Calculated properties

DFT (PBEsol) gives C49 TiSi2 a mean atomic volume of 14 Å^3/atom. As measured, TiSi2 (Fddd) has a volume of 14.14 Å³/atom (diffraction).
DFT (PBE) gives Hf5CP4 (I4/m, no. 87) a mean atomic volume of 17 Å^3/atom.